Simulation summary

MACE-MPA-0 (machine-learned potential) gives Nb5WC3 in P3m1 a lowest zone-center optical phonon frequency (negative if imaginary) of 46.89 cm^-1.

DFT-PBEsol predicts that AgFSeSn in P4/nmm has a lowest zone-center optical phonon frequency (negative if imaginary) of -61.40 cm^-1.

DFT-PBEsol gives GeNiZr half-Heusler (+3% biaxial strain in the (001) plane, other dimensions held) a lowest zone-center optical phonon frequency (negative if imaginary) of 187.1 cm^-1.

SevenNet-l3i5 (machine-learned potential) predicts that AlAs₂In₃Sb₂ in Cmm2 (+0.5% uniaxial strain along [010]) has a lowest zone-center optical phonon frequency (negative if imaginary) of 41.44 cm^-1.

DFT-PBEsol gives AgAsCu₂Te₄ in I-42m a lowest zone-center optical phonon frequency (negative if imaginary) of 37.15 cm^-1.

DFT-PBEsol predicts that As₂La₃O in Immm has a lowest zone-center optical phonon frequency (negative if imaginary) of -98.25 cm^-1.

PET-MAD-S 1.6 (machine-learned potential) predicts that Pb3SeTe2 in Immm has a lowest zone-center optical phonon frequency (negative if imaginary) of -47.35 cm^-1.

vdW-DF-cx predicts that NaRbSe in P4/nmm has a lowest zone-center optical phonon frequency (negative if imaginary) of -53.17 cm^-1.

DFT-PBEsol gives Co₂CsP₂ in I4/mmm (+1.6% uniaxial strain along [001]) a lowest zone-center optical phonon frequency (negative if imaginary) of 71.71 cm^-1.

DFT-PBEsol gives AgLiZr in P4/nmm a lowest zone-center optical phonon frequency (negative if imaginary) of 55.00 cm^-1.

DFT-PBEsol predicts that AuInSe2 in R-3m has a lowest zone-center optical phonon frequency (negative if imaginary) of 49.94 cm^-1.

DFT-r2SCAN gives BaAu2Sn2 in I4/mmm (+1.5% shear strain between [110] and [001]) a lowest zone-center optical phonon frequency (negative if imaginary) of 42.45 cm^-1.

DFT-r2SCAN gives Gd3NiAg2 in P4/mmm a lowest zone-center optical phonon frequency (negative if imaginary) of 39.53 cm^-1.

DFT-HSE06 gives MoNiTa₂ in P4/mmm (remark: doubtful: differences from other cells or methods may come from unequal k-meshes, smearings or other settings) a lowest zone-center optical phonon frequency (negative if imaginary) of 93.07 cm^-1.

HSE06+D3 gives Zr2PtS6 in P-3m1 (+3% uniaxial strain along [1-100], other dimensions held) a lowest zone-center optical phonon frequency (negative if imaginary) of 18.88 cm^-1.

HISS predicts that Cl₂O₂Sr₂Zn in I4/mmm has a lowest zone-center optical phonon frequency (negative if imaginary) of 96.04 cm^-1.

When unstrained Bi2O2Se (I4/mmm) is measured, the thermal conductivity is 1 W/(m K) (polycrystal, 295 K, measured total). When unstrained Bi2O2Se (I4/mmm) is measured, the thermal conductivity is 1.74 W/(m K) (single crystal, in the basal plane, 300 K, frequency-domain thermoreflectance) and the thermal conductivity is 0.92 W/(m K) (single crystal, along c, 300 K, frequency-domain thermoreflectance). DFT-r2SCAN gives Bi₂O₂Se in I4/mmm (-3% biaxial strain in the (110) plane) a lowest zone-center optical phonon frequency (negative if imaginary) of 36.61 cm^-1, an orientation-averaged phonon thermal conductivity at 300 K of 3.211 W m-1 K-1, a κ_lat ⊥ c at 300 K of 3.910 W m-1 K-1, a lattice contribution to the c-axis thermal conductivity at 300 K of 1.813 W m-1 K-1 and a direction-averaged lattice contribution to the thermal conductivity at 300 K with every element isotopically pure of 3.240 W m-1 K-1.

DFT-PBEsol gives Au₃GeSr₂ in R-3m (+0.75% biaxial strain in the (0001) plane) a lowest zone-center optical phonon frequency (negative if imaginary) of 42.39 cm^-1.

MACE-MPA-0 (machine-learned potential) predicts that Mg₃N₃Ta in Cmcm (-1% biaxial strain in the (100) plane) has a lowest zone-center optical phonon frequency (negative if imaginary) of 48.86 cm^-1.

GFN1-xTB (tight binding) predicts that Al₄NP₃ in Amm2 has a lowest zone-center optical phonon frequency (negative if imaginary) of 86.97 cm^-1.

PET-OMat-S (machine-learned potential) gives Mo₄W₅ in P-3m1 a lowest zone-center optical phonon frequency (negative if imaginary) of 113.6 cm^-1.

DFT-HSE06 gives GeTe₄Zn₂ in I-42m (-1.5% uniaxial strain along [100]) a lowest zone-center optical phonon frequency (negative if imaginary) of 55.34 cm^-1.

DFT-PBEsol predicts that Rh4Bi4Se3S in R3 (+1.6% uniaxial strain along [11-20], other dimensions held) has a lowest zone-center optical phonon frequency (negative if imaginary) of 74.26 cm^-1.

DFT-PBEsol predicts that Bi₂GeK₂Sn in P3m1 has a lowest zone-center optical phonon frequency (negative if imaginary) of 26.72 cm^-1.